Computed values

orthorhombic TiSiO₄ (Cmmm) | LDA (remark: doubtful: it includes the strain energy of another functional's geometry) | E_f: -3.22 eV/atom
L10 AuNi | EAM (force field) (remark: doubtful: it relaxed to a cell whose proportions differ from the given one's by over 8%) | VRH shear modulus G: 36.60 GPa | VRH-averaged elastic modulus E: 101.1 GPa | elastic tensor component C11: 199.8 GPa | elastic tensor component C12: 109.4 GPa | elastic tensor component C13: 133.9 GPa | elastic tensor component C33: 143.2 GPa; vs experiment: AuNi (alloy, Fm-3m): Young's modulus = 101 GPa (compression test)
WMoS₂Se₂, 2D sheet, in-plane strain: +3.2%, biaxial | GGA-PBEsol (remark: doubtful) | ionization energy: 5.21 eV
trigonal Hf₄S₂Se₃Te₃ (P3m1), in the Ti₄S₂Se₃Te₃ lattice | rVV10 | theoretical band gap Eg: 0.00 eV
CsNaF2 (R-3m) | mBJ (remark: doubtful) | electron effective mass: 0.74 m_e
InGa5As5Sb (P3m1) | r²SCAN | cell length a: 4.102 Å | c-axis lattice parameter: 20.37 Å | mass per unit volume: 5.369 g/cc | average nearest-neighbor distance: 2.488 Å | minimum first-shell distance around In: 2.577 Å | largest In–ligand distance in the first coordination shell: 2.647 Å
monoclinic B₆P₅N (Cm), +3% shear deformation between [100] and [010] | HSE06@PBE | theoretical band gap Eg: 1.89 eV
orthorhombic Ca₂ZrSnO₆ (Pmm2) | revPBE (remark: doubtful) | directionally averaged hole effective mass (harmonic mean): 1.649 m_e
tetragonal perovskite BaTiO₃, in the PbTiO₃ lattice | WC | theoretical Eg^dir: 2.429 eV; vs experiment: unstrained BaTiO3 (tetragonal, P4mm): smallest direct gap = 3.05 eV (single crystal, 298 K, from k^2 extrapolation, optical absorption edge)
Pb2HfSnO6 (P4/mmm) | GGA-PBE (remark: doubtful: it includes the strain energy of another functional's geometry) | E_f: -2.01 eV/atom
KSrNbSbO6 (F-43m) | MACE-MPA-0 (machine-learned potential) | speed of sound (longitudinal, polycrystalline): 5.928 km/s | transverse wave speed cT in a polycrystalline solid: 3.470 km/s | elastic-constant Debye temperature TD: 474.1 K
tetragonal Si₅C₃Ge₂ (I4̄m2), at 6 gigapascals | GGA-PBE | cell length a: 3.317 Å | c-axis lattice parameter: 24.66 Å | mass per unit volume: 3.938 g/cc | average nearest-neighbor distance: 2.034 Å | minimum first-shell distance around C: 1.929 Å | largest C–ligand distance in the first coordination shell: 1.944 Å
cubic InC (Fm3̄m) | PET-OMAD-S (machine-learned potential) | speed of sound (longitudinal, polycrystalline): 5.817 km/s | transverse wave speed cT in a polycrystalline solid: 3.254 km/s | elastic-constant Debye temperature TD: 451.7 K
WRu2 (P-3m1) | GGA-PBE | bulk modulus K: 288 GPa
ZnAl₂O₄ spinel (Fd3̄m), (001) biaxial strain, ε = -1.2% | LDA (remark: doubtful) | directionally averaged hole effective mass (harmonic mean): 0.913 m_e
orthorhombic GaAlNP (Pmm2) | PET-MAD-S 1.6 (machine-learned potential) | VRH shear modulus G: 70.98 GPa | VRH-averaged elastic modulus E: 178.7 GPa | Hill-averaged Poisson ratio: 0.259 | theoretical Vickers hardness (Hv, empirical model): 10.72 GPa | speed of sound (longitudinal, polycrystalline): 7.483 km/s | transverse wave speed cT in a polycrystalline solid: 4.267 km/s
CuPt-ordered GaP₀.₅As₀.₅ | HSE | theoretical Eg^dir: 1.632 eV; vs experiment: GaP0.5As0.5 (alloy, F-43m): smallest direct gap = 2.04 eV (polycrystal, 1e+17 carriers per cm³, 300 K, electroreflectance)
orthorhombic ordered Si₀.₅Sn₀.₅ (Imm2) | PET-OMAD-S (machine-learned potential) | VRH shear modulus G: 23.65 GPa | VRH-averaged elastic modulus E: 61.78 GPa | Hill-averaged Poisson ratio: 0.306 | theoretical Vickers hardness (Hv, empirical model): 3.571 GPa | speed of sound (longitudinal, polycrystalline): 4.433 km/s | transverse wave speed cT in a polycrystalline solid: 2.344 km/s
α-MoSi₂, (110) biaxial strain, ε = +1.5% | GGA-PBE (remark: without LO-TO splitting) | top zone-centre optical mode: 402 cm^-1; vs experiment: unstrained MoSi2 (I4/mmm): highest zone-centre phonon = 440 cm⁻¹ (Raman scattering)
rhombohedral BiCrO₃ (R32), under uniaxial strain of -1% in the [0001] direction | PET-OMat-S (machine-learned potential) | wavenumber of the lowest-lying optical phonon at the Brillouin zone centre (negative if imaginary): 105.0 cm^-1
Cu2ZnGeSe4 (I-4), -4.5% biaxial strain in the (100) plane, other dimensions held | HSE | theoretical Eg^dir: 1.415 eV; vs experiment: unstrained Cu2ZnGeSe4 (I-4): band gap = 1.38 eV (powder, diffuse reflectance)
monoclinic SeS₂ (C2), P1 configuration, 67% heteroatomic pairs | LDA | relative energy vs. the C2 ordering with 67% heteroatomic pairs: 0.000 meV/atom
ZrCl, sheet, +0.8% biaxial strain in its plane | GGA-PBEsol | wavenumber of the lowest-lying optical phonon at the Brillouin zone centre (negative if imaginary): 82.97 cm^-1
tetragonal ordered Hf₀.₅Ti₀.₅N (P4/mmm), (001) biaxial strain, ε = +3% | vdW-DF-cx | electronic DOS in a window of about ±0.2 eV centered on the Fermi energy: 0.427 states/eV per atom | mean Fermi velocity ⟨vF⟩: 7.128 10⁵ m/s | avg. in-plane stress (+ = tension): 16.56 GPa
monoclinic Cu₂PbZrSe₄ (Pm) | PET-OMat-S (machine-learned potential) | wavenumber of the lowest-lying optical phonon at the Brillouin zone centre (negative if imaginary): 46.36 cm^-1
hexagonal Rh₂Al₅ (P6₃/mmc), (101̄0) biaxial strain, ε = +1.5% | LAK | theoretical band gap Eg: 0.00 eV
rhombohedral PbMgS₂ (R3m) | LDA | electron effective mass: 0.51 m_e
hexagonal Ge₂Sb₂Te₅ (P3̄m1) | LDA (remark: doubtful: it includes the strain energy of another functional's geometry) | E_f: -0.08 eV/atom; vs experiment: formation enthalpy = -96.16 kJ/mol (layered tetradymite-like, 298 K, silver-saturated, extrapolated from 455-505 K, EMF of galvanic cells)
orthorhombic GeSn₈C (Imm2) | GGA-PBE | E_f: 0.35 eV/atom
Sn6SSe2Te3 (C2/m) | PET-OMAD-S (machine-learned potential) | cell volume per atom: 28.1 Å³ per atom
orthorhombic Ba₂OI₂ (Ibam) | LDA (remark: doubtful) | directionally averaged hole effective mass (harmonic mean): 0.920 m_e
sillimanite (Al2SiO5) (Pnma), -0.8% biaxial strain in the (100) plane | HSE06@PBE | theoretical band gap Eg: 7.17 eV; vs experiment: unstrained Al2SiO5 (Pnma): band gap = 9.1 eV (single crystal, XPS valence edge plus core-level electron energy loss onset)